Crystal	Space group	Case	Theory	Remark	Result	measured
rock-salt CdSe	-	-	PBE	doubtful	density of states within about 0.2 eV of the Fermi level 0.175 states/eV per atom	-
CrPd3Rb2O6	#166	-	PBE+U	-	formation energy -1.5 eV per atom	-
Zn2HgCdSe4	#156	(0001) biaxial strain, ε = +1%	PBEsol	-	lattice constant a 4.176 Å; lattice constant c 13.63 Å; density 6.125 g/cm³; mean distance to the nearest neighbour 2.521 Å; shortest distance from Cd to its first shell of neighbours 2.607 Å; longest distance from Cd to its first shell of neighbours 2.624 Å	-
beta-V2Zn2O7	#12	external pressure of 12 GPa	HSE06	-	computed band gap 3.3 eV	-
Al2B2N3As	#25	external pressure of 2 GPa	HSE06@PBE	-	computed band gap 1.6 eV	-
Al3Ti	#221	in the HfAl3 lattice	PBEsol	-	Poisson's ratio (Hill average) 0.218; longitudinal speed of sound in a polycrystal 6.916 km/s; transverse speed of sound in a polycrystal 4.154 km/s; elastic Debye temperature 534.6 K	unstrained Al3Ti (I4/mmm): Poisson's ratio = 0.18; unstrained Al3Ti (I4/mmm): Debye temperature = 681 K (single crystal, 295 K, from elastic constants, ultrasonic velocities)
Sn2LaKO6	#123	(001) biaxial strain, ε = +0.8%	r2SCAN	-	energy relative to the unstrained cell 1.517 meV/atom; mean in-plane stress, positive in tension 2.603 GPa	-
ordered Sn0.5Si0.5O2	#65	(010) biaxial strain, ε = +1.5%	PBEsol	-	longest distance from Sn to its first shell of neighbours 2.074 Å	-
HfZrO4	Pc	-	PBEsol	-	formation energy -3.6 eV per atom	-
PtLa2O4	#139	external pressure of 2 GPa	r2SCAN	doubtful	density of states within about 0.2 eV of the Fermi level 0.208 states/eV per atom	-
Au2In3Al	Cmmm	-	PBEsol	-	formation energy -0.3 eV per atom	-
NiPdGe2	#31	(010) biaxial strain, ε = -2.4%	LAK	-	density of states within about 0.2 eV of the Fermi level 0.273 states/eV per atom; energy relative to the unstrained cell 7.875 meV/atom; mean in-plane stress, positive in tension -3.388 GPa	-
SbSe2	#15	-	PET-MAD-S 1.6 (machine-learned potential)	doubtful: it relaxed to a cell whose proportions differ from the given one's by over 8%	volume 29 Å³ per atom	-
Sb2Se3	-	isolated sheet	r²SCAN+D4	-	ionization potential 5.6 eV	-
TiZrHf2O8	#21	(001) biaxial strain, ε = +1.2%	r²SCAN+D3(BJ)	-	volume 13 Å³ per atom	-
BiY2P3	#187	-	PET-MAD-S 1.6 (machine-learned potential)	-	volume 24 Å³ per atom	-
AlGa5N6	#156	(0001) biaxial strain, ε = -1.5%	PBEsol+D3(BJ)	-	hole mass (harmonic mean over directions) 0.509 m_e	-
Ti2SrCaO6	#25	-	PBE	-	density 4.324 g/cm³; mean distance to the nearest neighbour 2.012 Å; lattice constant a 3.878 Å; lattice constant b 7.755 Å; lattice constant c 4.078 Å; mean distance from the Ca site to its 12 nearest neighbours 2.807 Å	-
AlSc3YN5	#44	(010) biaxial strain, ε = +2.4%	r2SCAN	-	lattice constant a 3.239 Å; lattice constant b 4.524 Å; lattice constant c 16.27 Å; density 4.467 g/cm³; mean distance to the nearest neighbour 2.223 Å; shortest distance from Y to its first shell of neighbours 2.263 Å	-
CuLaOSe	#129	(001) biaxial strain, ε = -2%	PET-OMAD-S (machine-learned potential)	-	volume 17 Å³ per atom	unstrained CuLaOSe (P4/nmm): volume = 18.19 Å³/atom (diffraction)
MoSe2	-	isolated sheet	PBEsol	without LO-TO splitting	highest zone-center phonon frequency 356 cm⁻¹	-
BaCaRu2O6	I-42m	-	PBE	doubtful: it includes the strain energy of another functional's geometry	formation energy -1.7 eV per atom	-
W3Re2S5Se5	#8	-	r²SCAN+SOC	-	density of states within about 0.4 eV of the Fermi level 0.183 states/eV per atom	-
WP	#187	external pressure of 2.5 GPa	optB86b-vdW	-	volume 14 Å³ per atom	WP (Pnma) at ambient pressure: volume = 14.39 Å³/atom (diffraction)